First-principles data

formula & space group & method & remark & result & expt. \\
\hline
Ca5Ni6Ge6 & No. 229 & r2SCAN meta-GGA & - & real relative permittivity (n² − k²) at 633 nm 4.7; imaginary part of the dielectric constant at a wavelength of 633 nm 18 & - \\
Nb12GaSn3 & No. 47 & r2SCAN meta-GGA & - & Drude plasma energy ħΩ_p 3.03 eV; root-mean-square Fermi velocity 2.10 ×10⁵ m/s; bulk resistivity × electron mean free path 12.4 ×10⁻¹⁶ Ω m²; minimum plasma frequency 3.00 eV; maximum plasma energy ħω_p 3.07 eV; figure of merit ρλ along the optimal transport axis 12.0 ×10⁻¹⁶ Ω m² & - \\
MnVO4·H2O & No. 15 & r²SCAN+U & - & Mn 3d PDOS per atom integrated over occupied states 4.8; occupied Mn 3d band center relative to the valence band maximum -3.12 eV; V 3d PDOS per atom integrated over occupied states 2.9; occupied V 3d band center relative to the valence band maximum -3.43 eV; O 2p PDOS per atom integrated over occupied states 4.9; occupied O 2p band center relative to the valence band maximum -2.84 eV & - \\
LaScCu10 & No. 47 & r2SCAN meta-GGA & - & Drude plasma energy ħΩ_p 4.69 eV; root-mean-square Fermi velocity 4.91 ×10⁵ m/s; bulk resistivity × electron mean free path 12.0 ×10⁻¹⁶ Ω m²; minimum plasma frequency 3.64 eV; maximum plasma energy ħω_p 6.30 eV; figure of merit ρλ along the optimal transport axis 7.56 ×10⁻¹⁶ Ω m² & - \\
Na3Bi2MnS6 & No. 12 & r2SCAN meta-GGA & - & mean atomic volume 22.2 Å3/atom & - \\
BaMg2Bi2 & No. 70 & r²SCAN+rVV10 & - & mean atomic volume 34.7 Å3/atom & BaMg2Bi2 (P-3m1): volume 33.63 Å³/atom (diffraction) \\
CH4NaO7P2Sm & No. 14 & r²SCAN+rVV10 & 4f levels left out & E_hull 59 meV per atom; crystallographic density Dx 3.65 g/cm3 & - \\
La2GeP & No. 63 & r²SCAN+rVV10 & - & unscreened intraband plasma energy 2.26 eV; lowest principal unscreened plasma frequency 1.72 eV; energy of the lowest-lying plasmon 13.13 eV; solar absorptance of an opaque sample 60 %; T_lum (film thickness 10 nm) 37 %; spectral width of the hyperbolic regime 0.00 eV & - \\